{"compound": "C₅OsSe₅", "space_group": "C2/c, monoclinic", "method": "r²SCAN+rVV10", "calculated density [g/cm³]": 3.814, "average distance from each atom to its closest neighbor [Å]": 1.705, "unit-cell parameter a [Å]": 13.72, "cell length b [Å]": 7.817, "unit-cell parameter c [Å]": 11.48, "lattice parameter β (conventional cell) [°]": 114.1}
{"compound": "SrAg₃Al₂", "space_group": "P6/mmm, hexagonal", "system": "[0001] axis strained uniaxially by -3%", "method": "HSE06", "computed bandgap [eV]": 0.0}
{"compound": "C₁₀H₁₄O₄Pt", "space_group": "P1̄, triclinic", "system": "-1.6% biaxial strain parallel to (001)", "method": "HSE06+D3", "cell volume per atom [Å³ per atom]": 9, "expt.": "unstrained C10H14O4Pt (P-1): volume = 9.54 Å³/atom (200 K, diffraction)"}
{"compound": "KWOsO₆", "space_group": "P312, trigonal", "method": "r2SCAN", "mh* (harmonic average over directions) [m₀]": 1.545, "median optical excitation energy [eV]": 5.977}
{"compound": "ZnRhF6", "space_group": "P-3", "method": "optPBE-vdW", "remark": "doubtful: it includes the strain energy of another functional's geometry", "ΔE vs. R3̄ order [meV/atom]": 114.4}
{"compound": "Pd₉AgBi₂", "space_group": "P4/mmm, tetragonal", "method": "PET-MAD-S 1.6 (machine-learned potential)", "cell volume per atom [Å³ per atom]": 17}
{"compound": "Ag₂ZnAsSeS₃", "space_group": "Cc, monoclinic", "method": "r2SCAN", "cell volume per atom [Å³ per atom]": 23}
{"compound": "1T-HfSe₂", "method": "r²SCAN+D3(BJ)", "electron band mass [m₀]": 0.49}
{"compound": "Sc₃Pd₂Cu", "space_group": "P3̄m1, trigonal", "system": "fixed Sc₃Au₂Cu cell", "method": "HSE06", "mean density of states in a window of roughly ±0.4 eV centred on EF [states/eV per atom]": 0.561}
{"compound": "InAl₅P₆", "space_group": "C222, orthorhombic", "system": "-2.25% biaxial strain parallel to (001)", "method": "HSE06@PBE", "computed lowest direct bandgap [eV]": 2.393}
{"compound": "ordered Mo₂In₀.₅Al₀.₅C", "space_group": "P6̄m2, hexagonal", "method": "LDA", "formation enthalpy [eV atom⁻¹]": -0.1}
{"compound": "ordered Mg₀.₂₅Cd₀.₂₅Hg₀.₅Te", "space_group": "Pmm2, orthorhombic", "method": "r2SCAN", "transverse wave speed cT in a polycrystalline solid [km s⁻¹]": 1.490, "θD from elastic constants [K]": 152.4}
{"compound": "Na₂ZrSeO₆", "space_group": "R3̄, rhombohedral", "method": "HSE06", "cell volume per atom [Å³ per atom]": 11}
{"compound": "InBi", "space_group": "C2/m, monoclinic", "method": "MS0", "remark": "doubtful: it includes the strain energy of another functional's geometry", "energy relative to the P2/m ordering with 50% unlike pairs [meV/atom]": -28.73}
{"compound": "Ni₂Pd₄Ge₃", "space_group": "Amm2, orthorhombic", "system": "+2% biaxial strain parallel to (001), zero out-of-plane strain", "method": "r2SCAN", "average distance from each atom to its closest neighbor [Å]": 2.481, "shortest Ni–X distance (X in the first shell) [Å]": 2.562, "distance from Ni to its farthest first-shell neighbor [Å]": 3.234}
{"compound": "Pt₄AuCu₅", "space_group": "P4/mmm, tetragonal", "method": "EAM (force field)", "minimum optical phonon frequency ω_min at the Γ point (imaginary modes negative) [cm⁻¹]": 37.09}